Computed values

In the lab, unstrained GeO2 (rutile, P42/mnm) shows a = 4.403, c = 2.866 Å. In the lab, unstrained GeO2 (α, tetragonal, P42/mnm) shows a density of 6.239 g/cm³ (293 K). Calculations on rutile GeO2 (+1% biaxial strain parallel to (001)) with PBEsol yield an a-axis length of 4.471 Å, a c of 2.869 Å, a density of 6.058 g cm⁻³, a mean nearest-neighbour (NN) spacing of 1.883 Å, a shortest bond length from O to its first coordination sphere of 1.883 Å and a longest O bond length in the first coordination shell of 1.941 Å.
Calculations on TaNb2WC4 (space group Pmm2) (+3% biaxial strain parallel to (001)) with PBEsol yield a computed VBM–CBM gap of 0.00 eV.
Calculations on TiMoSi2 (space group Pmc2_1) with PET-MAD-S 1.6 (machine-learned potential) yield a lowest optical phonon frequency at Γ (imaginary shown as negative) of 147.4 cm⁻¹.
With PBE, we obtain for BaCaTi2O6 (space group P4/mmm) (+3% biaxial strain parallel to (110)) (remark: doubtful) a hole conductivity effective mass (directional harmonic mean) of 1.246 m_0.
Calculations on rock-salt BaTe (space group Fm-3m) with rSCAN yield a Hill shear modulus of 17.99 GPa, a modulus of elasticity (Hill average) of 45.00 GPa, an elastic stiffness coefficient c11 of 72.04 GPa, an elastic stiffness coefficient c12 of 9.16 GPa and an elastic stiffness coefficient c44 of 12.15 GPa.
With PBE, we obtain for Dy4Co3Ge12 (space group Pmm2) an a-axis length of 4.084 Å, a lattice parameter b of 4.088 Å and a c of 21.44 Å.
With HSE06@PBE, we obtain for Rb3Ge3Br2ClI6 (space group Cm) (-1.5% biaxial strain parallel to (001)) a computed minimum vertical band gap of 0.998 eV.
Calculations on Rb4ZrSe4 (space group P-43m) with PBEsol yield an enthalpy of formation of -1.20 eV atom⁻¹.
In experiments on unstrained MoN (P63mc), the volume is 10.01 Å³/atom (diffraction). Calculations on NiAs-type MoN (space group P63/mmc) (-1.5% biaxial strain in the (11-20) plane) with CHGNet 0.3.0 (machine-learned potential) yield a mean atomic volume of 10.1 Å3/atom.
Experimentally, FeNi3 (Pm-3m) has an ordered moment of 2.97 μB (for Fe, neutron diffraction). With WC, we obtain for awaruite (FeNi3) a total density of states (TDOS) at E_F of 0.756 states/eV per atom, a spin polarization near the Fermi level of -60.48 % and a maximum site-projected spin moment of 2.841 μ_B.
With PBE, we obtain for HfZr (space group P-3m1) a density of states within about 0.2 eV of the Fermi energy of 0.898 states/eV per atom and an average Fermi velocity of 3.281 10⁵ m/s.
Experiment gives ZnF2 (P42/mnm) a = 4.7, c = 3.13 Å (rutile) and a density of 4.95 g/cm³ (298 K). Calculations on rutile ZnF2 (space group P4_2/mnm) with r2SCAN yield an a-axis length of 4.708 Å, a c of 3.138 Å, a density of 4.937 g cm⁻³, a mean nearest-neighbour (NN) spacing of 2.018 Å and a shortest distance between zinc and a neighbouring atom of 2.018 Å.
Experiment gives ScPO4 (I41/amd) a volume of 10.50 Å³/atom (diffraction). Calculations on ScPO4 (space group I-4) with PBE yield a mean atomic volume of 22.1 Å3/atom.
With PBE+U, we obtain for wurtzite ZnSe a lowest optical phonon frequency at Γ (imaginary shown as negative) of 51.89 cm⁻¹.
Calculations on Ni3Zn3Ge2 (space group Pmm2) (+2.25% shear deformation between [001] and [010]) with LDA+SOC yield a density of states within about 0.2 eV of the Fermi energy of 0.369 states/eV per atom, an energy relative to the unstrained structure of 0.996 meV per atom and a shear stress σ_s of 1.161 GPa.
Calculations on CdSnPAs (space group R3m) with PBE+D3(BJ) yield a K_0 of 52 GPa.
Calculations on Ru3Pt (space group Pmm2) (uniaxial [010] strain of +0.8%) with r2SCAN yield a mean atomic volume of 14.0 Å3/atom.
Calculations on Cs2LiGaH4F2 (space group C2/m) (uniaxial [001] strain of -2%) with LDA yield a mean atomic volume of 14.4 Å3/atom.
Calculations on CaCO3 (space group Pnma) (-1.6% biaxial strain parallel to (001)) with PBEsol yield a hole conductivity effective mass (directional harmonic mean) of 2.548 m_0, an energy relative to the unstrained structure of 1.740 meV per atom and a mean in-plane stress σ_∥ (positive = tensile) of -1.340 GPa.
With PBEsol, we obtain for V2O2Te (space group I41md) (at 15 GPa) a mean atomic volume of 12.1 Å3/atom.
With LDA, we obtain for Ge2Sc2Te5 (space group P-3m1) (+1.2% biaxial strain parallel to (0001)) a mean atomic volume of 27.5 Å3/atom.
Calculations on MgZnW2O8 (space group P2) (+2% biaxial strain in the (001) plane) with PBE yield an ε_s of 18.3.
Calculations on WMoO4 (space group P-3m1) with PBE yield an electron band mass of 0.64 m_0.
In the lab, ZnTe (F-43m) shows a band gap of 2.26 eV (bulk). Calculations on ZnTe (space group F-43m) with HSE06 yield a computed VBM–CBM gap of 2.04 eV.
With SevenNet-l3i5 (machine-learned potential), we obtain for Mg4SnSiO8 (space group P3m1) an enthalpy of formation of -2.40 eV atom⁻¹.
With PBE+D3(BJ), we obtain for ReWS4 (space group Pm) a density of states within about 0.2 eV of the Fermi energy of 0.450 states/eV per atom.
Calculations on In10GaSn (space group C2) (+1.2% biaxial strain in the (001) plane) with PBE yield an a-axis length of 11.68 Å, a lattice parameter b of 5.827 Å, a c of 10.15 Å, a density of 6.815 g cm⁻³, a mean nearest-neighbour (NN) spacing of 3.295 Å and a shortest bond length from Ga to its first coordination sphere of 3.246 Å.
Calculations on Li4Cl3Br (space group C2/m) with HSE06@PBE yield a computed VBM–CBM gap of 6.80 eV.
Calculations on HfSnS4 (space group P-4m2) with PBEsol yield a mean atomic volume of 20.8 Å3/atom.
With r2SCAN, we obtain for cubic CaZrO3 a computed VBM–CBM gap of 3.88 eV.
In experiments on unstrained BaTiO3 (Pm-3m), the volume is 12.87 Å³/atom (diffraction). Calculations on cubic BaTiO3 (space group Pm-3m) (+1% uniaxial strain along [001]) with PBEsol yield a mean atomic volume of 12.7 Å3/atom.
Calculations on MoAsI (space group Pnma) with PBE+D3(BJ) yield a density of states within about 0.4 eV of the Fermi energy of 0.588 states/eV per atom.